Simulation summary

1. fluorite-type Al2Pt: DFT (r2SCAN) enthalpy of formation -0.97 eV per atom; vs expt.: formation enthalpy -252 kJ/mol, or -0.8706 eV/atom (quoted from the de Boer and Pretorius compilations)
2. In2HgSe2 in P-6m2: r²SCAN+rVV10 net magnetization 0.00 μB/atom
3. perovskite KZnF3 in Pm-3m: r²SCAN+rVV10 εs 8.0; vs expt.: static permittivity 8.6 (single crystal, infrared reflectivity at room temperature)
4. AgPdTh4 in I422: DFT (r2SCAN) ħω_p (r²SCAN) 3.58 eV, r2SCAN square-wire resistivity ρ (w = 8 nm, T = 300 K) 55.9 uOhm cm, r2SCAN electron-phonon resistivity at 77 K in the Ziman approximation 14.36 uOhm cm, temperature coefficient of the phonon-limited resistivity at 300 K in r2SCAN 0.34 % per K, Drude relaxation time at 300 K (r2SCAN) 6.0 fs, resistivity anisotropy ρ_max/ρ_min 1.70
5. In2SbTe in P4/mmm: r²SCAN+rVV10 enthalpy of formation -0.25 eV per atom
6. ZrCdBr6 in P-31c: r²SCAN+D4 minimum VB1–VB2 splitting over states near the VBM 0.00 eV, minimum eigenvalue of the hole effective-mass tensor 4.30 m_0, largest principal effective mass of holes 6.04 m_0, vertical energy spacing from the valence band edge to the next band below 0.00 eV, average in-plane me* 1.62 m_0
7. WLiCsO4 in Cc: DFT (r2SCAN) (remark: without LO-TO splitting) ω_max(Γ) 975 cm^-1
8. LaAlBr in P-3m1: linear response in PBEsol electron-phonon coupling strength 0.27
9. BiNaF4 in P3: G0W0 from r²SCAN (with r²SCAN's spin-orbit coupling added) calculated Eg^dir (G0W0+SOC) 7.25 eV, calculated direct QP gap minus fundamental QP gap (G_0W_0, SOC included) 0.35 eV
10. BiBa2Sb2 in Immm: r²SCAN+rVV10, for its lowest face surface energy 0.45 J/m2, electron work function 3.79 eV
11. PbNa2Cl6 in P-31m: DFT (r2SCAN) lowest direct bandgap of the r²SCAN bands used as model input 1.52 eV
12. MoSeS in R3m: r²SCAN+rVV10 enthalpy of formation -0.87 eV per atom
13. TlLi3N in P3m1: r²SCAN+rVV10 calculated density 5.57 g/cm³, energy above the lowest-energy combination of other phases 59 meV atom⁻¹, cohesive energy per atom 2.71 eV per atom, DOS at EF 0.14 per eV per atom
14. ZnCdSb4 in F222: hybrid DFT (HSE06) calculated bandgap 0.35 eV
15. LiTcO4 in Cmcm: DFT (r2SCAN) mean atomic volume 13.1 Å³ per atom
16. Li2ZnGe in P63/mmc: phonons alone in PBEsol, at 300 K electron mean free path at 300 K 19.1 nm